Calculated properties

formula & space group & case & functional & remark & result & experiment \\
\hline
SiGeTe$_2$I$_2$ & P-1 & - & rVV10 & doubtful: it relaxed to a cell whose proportions differ from the given one's by over 8% & computed band gap E$_g$ 0.08 eV & - \\
In$_7$Al & P-6m2 & - & WC & doubtful: it includes the strain energy of another functional's geometry & formation enthalpy 0.06 eV atom⁻¹ & - \\
HgHCl & P1 & - & HSE06+D3(BJ) & without LO-TO splitting & ω$_{max}$(Γ) 4341 1/cm & - \\
baddeleyite TiO$_2$ & - & - & DFT-PBEsol & - & V/N 9.5 Å³/atom & volume = 8.68 Å³/atom (diffraction) \\
InGaAlP$_3$ & P6$_3$mc & - & DFT-PBEsol & - & min. optical phonon freq. at Γ (imag. as negative) 37.87 1/cm & - \\
Cu$_2$SiSTeSe & P2$_1$ & - & PET-MAD-S 1.6 (machine-learned potential) & - & modulus of rigidity (Hill average) 28.24 GPa; E$_{Hill}$ 74.33 GPa; Poisson's ratio (Hill) 0.316; isotropic aggregate V$_P$ 4.509 km s⁻¹; v$_t$ (polycrystal) 2.339 km s⁻¹; Debye temperature from elastic constants 282.0 K & - \\
L21 Co$_2$FeAl & - & under uniaxial strain of -1.2% in the [001] direction & EAM (force field) & - & V/N 12.1 Å³/atom & - \\
cubic perovskite CsMgCl$_3$ & - & - & DFT (LDA) & without LO-TO splitting & ω$_{max}$(Γ) 278 1/cm & - \\